First-principles data

DFT-r2SCAN run on tetragonal Li2MgSnSe4 (space group I-4, No. 82) (remark: without LO-TO splitting) finished: top optical phonon = 340 cm-1
AM05 run on trigonal ScAl2F9 (space group P-3m1, No. 164) (remark: doubtful) finished: hole mass (harmonic mean over directions) = 2.756 m_e
DFT-HSE06 run on hexagonal NbAu2 (space group P6/mmm, No. 191), at 4 GPa finished: volume = 16.7 Å³/atom; vs observed: NbAu2 (P6/mmm) at ambient pressure: volume 16.69 Å³/atom (diffraction)
r²SCAN+D3(BJ) run on BaSrZn2O2S2 (space group P3m1) finished: static permittivity = 10.6
vdW-DF2 run on tetragonal B2PN (space group I-42d, No. 122) finished: volume = 9.0 Å³/atom
r²SCAN+SOC run on monoclinic CdHgSeTe (space group Pm, No. 6) (remark: doubtful: it includes the strain energy of another functional's geometry) finished: energy of formation = -0.44 eV/atom
DFT-HSE06 run on trigonal Pd2In3 (space group P-3m1, No. 164), (0001)-plane biaxial strain: -2.4% finished: volume = 19.6 Å³/atom
r²SCAN+D3(BJ) run on orthorhombic InAlS2 (space group Ima2, No. 46) finished: energy of formation = -1.00 eV/atom
DFT-r2SCAN run on CdMgAsO4F (space group C2/c) finished: volume = 11.9 Å³/atom
MS1 run on ScW2Al4 (space group I4/mmm) finished: energy of formation = -0.26 eV/atom
PET-MAD-S 1.6 (machine-learned potential) run on CsCl-type FeSi, (111)-plane biaxial strain: +2% finished: energy relative to the unstrained cell = 11.88 meV/atom, mean in-plane stress, positive in tension = 9.059 GPa
optB88-vdW run on MgTi2Ta (space group Cmmm) finished: density of states within about 0.2 eV of the Fermi level = 1.139 states/eV per atom, mean Fermi velocity = 2.507 10⁵ m/s
DFT-PBEsol run on orthorhombic ScSbO4 (space group Cmmm, No. 65), with the lattice vectors of ScBiO4 finished: lowest optical phonon at the zone centre (negative if imaginary) = 155.8 cm⁻¹
DFT-HSE06 run on Cu2CaGeS2Te2 (space group Fmm2) finished: mean electron mass = 0.53 m_e
DFT-PBEsol run on GaIn2AlN4 (space group Cmmm) finished: energy of formation = -0.15 eV/atom
TASK run on Y4SeS3Te2 (space group C2) (remark: doubtful) finished: mean electron mass = 0.48 m_e
DFT-r2SCAN run on tetragonal Ta4Nb4NiPd3 (space group I4mm, No. 107) finished: lowest optical phonon at the zone centre (negative if imaginary) = 60.10 cm⁻¹
DFT-PBEsol run on tetragonal Rb2MoF4Br2 (space group I4/mmm, No. 139) (remark: doubtful) finished: hole mass (harmonic mean over directions) = 2.560 m_e
PET-MAD-S 1.6 (machine-learned potential) run on trigonal Zn6Se5S (space group P31m, No. 157) finished: volume = 22.2 Å³/atom
DFT-r2SCAN run on Ce4Mn4SiGe3 (space group I4mm), at 10 GPa (remark: doubtful: two programs disagree under PBEsol) finished: density of states within about 0.4 eV of the Fermi level = 1.507 states/eV per atom
DFT-PBEsol run on BaCaAu2P2 (space group P-3m1) finished: volume = 22.4 Å³/atom
DFT (LDA) run on triclinic AgZn3InS5 (space group P1, No. 1) (remark: doubtful: it includes the strain energy of another functional's geometry) finished: energy of formation = -0.72 eV/atom
DFT-r2SCAN run on rhombohedral BaSr2Si6 (space group R-3, No. 148) finished: bulk modulus = 59 GPa
WC run on tetragonal BaPtSi3 (space group I4mm, No. 107) finished: density of states within about 0.2 eV of the Fermi level = 0.332 states/eV per atom
WC run on tetragonal TlHCl (space group I4/mmm, No. 139) finished: energy of formation = -0.61 eV/atom
vdW-DF run on HfMnAu4 (space group P4/mmm), at 16 GPa finished: net moment = 0.65 μB/atom
LDA (VWN) run on tetragonal BaFe2C2 (space group I4/mmm, No. 139), (001)-plane biaxial strain: -3% finished: density of states within about 0.2 eV of the Fermi level = 0.876 states/eV per atom
DFT-PBEsol run on Nb2AlC (space group R3m) (remark: without LO-TO splitting) finished: top optical phonon = 654 cm-1
DFT-HSE06 run on cubic NbMo (space group Fd-3m, No. 227), with the lattice vectors of VMo finished: calculated band gap = 0.00 eV
DFT-r2SCAN run on B2 AlCo (remark: doubtful) finished: density of states within about 0.4 eV of the Fermi level = 0.455 states/eV per atom, highest zone-centre vibration of the computed cell = 404.7 cm⁻¹
DFT-r2SCAN run on Mg3N2 (space group P63/mmc), +3% biaxial strain in the (0001) plane, other dimensions held finished: mean distance to the nearest neighbour = 2.099 Å, shortest distance from N to its first shell of neighbours = 2.054 Å, longest distance from N to its first shell of neighbours = 2.265 Å
DFT-r2SCAN run on monoclinic Sc2Hf2O7 (space group C2/m, No. 12) (remark: doubtful) finished: mean electron mass = 1.97 m_e